## GeSi2C2 (Imm2)
GGA-PBE results
mean density of states in a window of roughly ±0.2 eV centred on E_F: 0.168 states/eV per atom

## B2 GaCo
MACE-MPA-0 (machine-learned potential) results
remark: without LO-TO splitting
highest optical phonon frequency at Γ: 208 1/cm

## ZrSSe (P3m1)
PBE+D3(BJ) results
atomic volume: 22.9 A^3/atom

## fcc titanium
AM05 results
mean density of states in a window of roughly ±0.2 eV centred on E_F: 1.645 states/eV per atom
average v_F: 3.553 10⁵ m/s
Hill-averaged shear modulus G_H: 38.33 GPa
Hill-averaged Young's modulus: 103.3 GPa
C11: 138.7 GPa
C12: 99.50 GPa
experiment: Ti (P63/mmc): shear modulus 43.8 GPa (293 K, isotropic aggregate), Young's modulus 103 GPa (298 K, wire)

## Cs2PbF6 (Fm-3m), keeping the Cs2GeF6 lattice
PET-MAD-S 1.6 (machine-learned potential) results
Hill-averaged shear modulus G_H: 15.44 GPa
Hill-averaged Young's modulus: 37.80 GPa
C11: 40.90 GPa
C12: 13.80 GPa
C44: 16.85 GPa
Voigt-Reuss-Hill Poisson ratio ν_VRH: 0.224

## Ru3AuAlB7 (Pm)
PET-MAD-S 1.6 (machine-learned potential) results
remark: without LO-TO splitting
highest optical phonon frequency at Γ: 776 1/cm

## Al3As2Sb (Imm2), +2.4% uniaxial strain along [100]
GGA-PBEsol results
remark: without LO-TO splitting
highest optical phonon frequency at Γ: 348 1/cm

## chalcopyrite magnesium silicon phosphide, uniaxial strain ε = +0.8% along [001]
SCAN results
atomic volume: 20.7 A^3/atom
experiment: unstrained MgSiP2 (I-42d): volume 20.65 Å³/atom (diffraction)

## ordered W0.5Mo0.5O3 (P4/nmm), (110) in-plane biaxial strain of +0.5%
PET-MAD-S 1.6 (machine-learned potential) results
remark: without LO-TO splitting
highest optical phonon frequency at Γ: 1015 1/cm

## Zr4CAs4 (I4/mmm), under an applied pressure of 1 GPa
PET-MAD-S 1.6+D3(BJ) (machine-learned potential) results
atomic volume: 25.6 A^3/atom

## In2Ga6TeSe7 (P3m1), strained +3.6% in shear between [1-100] and [0001]
HSE06@PBE results
calculated bandgap: 1.00 eV

## Li4RuIrO6 (C2)
GGA-PBE results
largest local spin magnetic moment μ_spin: 1.665 Bohr magnetons

## BaMn2Sb2 (I4/mmm), uniaxial strain ε = -1.2% along [110]
GGA-PBE results
remark: not the ground state
magnetic moment: 1.47 Bohr magnetons per atom

## lead zirconate (P4mm)
MACE-MPA-0 (machine-learned potential) results
atomic volume: 15.2 A^3/atom
experiment: PbZrO3 (Pbam): volume 14.25 Å³/atom (300 K, diffraction)

## Ca2HfZrO6 (Fm-3m), keeping the Sr2HfZrO6 lattice
HSE06@PBE results
calculated minimum direct band gap: 5.315 eV

## In2Ga3AlN6 (Cm), +1.5% biaxial strain in the (100) plane
GGA-PBEsol results
cell parameter a: 17.07 angstrom
b-axis lattice constant: 3.325 angstrom
unit cell dimension c: 5.757 angstrom
ρ: 5.934 g/cc
nearest-neighbor distance averaged over all atoms: 1.957 angstrom
shortest In–neighbor distance in the first coordination shell: 2.096 angstrom

## chalcopyrite zinc germanium arsenide, uniaxial strain ∥ [001]: +1.5%, transverse dimensions constant
PET-OMat-S (machine-learned potential) results
lowest zone-center optical phonon frequency (negative if imaginary): 71.63 1/cm

## FeMoSi2 (P21), +1.5% shear strain between [010] and [100]
GGA-PBE results
mean density of states in a window of roughly ±0.2 eV centred on E_F: 0.756 states/eV per atom
spin polarisation in the vicinity of the Fermi level: 0.49 %
largest local spin magnetic moment μ_spin: 0.653 Bohr magnetons

## SnIn2Te4, 2D form
HSE results
remark: doubtful: this k-mesh is coarse for a metal
workfunction: 5.32 eV

## Ga4TeSeS2 (P3m1), (0001) in-plane biaxial strain of -1.6%
DFT-LDA results
calculated bandgap: 0.16 eV

## ordered Zr0.25Ti0.75O2 (P2), uniaxial strain ε = +0.8% along [001]
MACE-MPA-0 (machine-learned potential) results
E_strain: 0.503 meV per atom
applied uniaxial stress (σ > 0 for tension): 1.800 GPa

## cubic germanium selenide
revPBE results
atomic volume: 23.1 A^3/atom
experiment: GeSe (Pnma): volume 22.91 Å³/atom (diffraction)

## ordered TiSi0.75Ge0.25 (P2/m), uniaxial strain ε = +1.5% along [100]
GGA-PBEsol results
atomic volume: 14.8 A^3/atom

## BiVO4 (P-4m2)
GGA-PBE results
mean density of states in a window of roughly ±0.2 eV centred on E_F: 0.304 states/eV per atom

## Rb2KMn2O4 (Cmcm)
PBE+U results
enthalpy of formation: -1.73 eV/atom

## NbAg (Pmma)
r²SCAN results
enthalpy of formation: 0.29 eV/atom

## ZrHfMoSi6 (P2)
GGA-PBEsol results
atomic volume: 15.0 A^3/atom

## SrCd (Pm-3m)
PBE+D3(BJ) results
mean density of states in a window of roughly ±0.2 eV centred on E_F: 0.695 states/eV per atom
average v_F: 5.763 10⁵ m/s

## NaLuCo2F8 (I422)
PBE+U results
cell parameter a: 5.342 angstrom
unit cell dimension c: 10.38 angstrom

## Ba3Ag2 (R-3), uniaxial strain ε = -1% along [11-20]
PW91 results
mean density of states in a window of roughly ±0.4 eV centred on E_F: 0.842 states/eV per atom

## Al4P2AsSb (Cm), uniaxial strain ε = +3% along [010]
GGA-PBE results
harmonic average of the effective mass of holes over crystal directions: 0.246 mₑ
E_strain: 6.480 meV per atom
applied uniaxial stress (σ > 0 for tension): 2.909 GPa

## ordered Cd0.5Hg0.5Te (R3m)
GGA-PBE results
calculated bandgap: 0.00 eV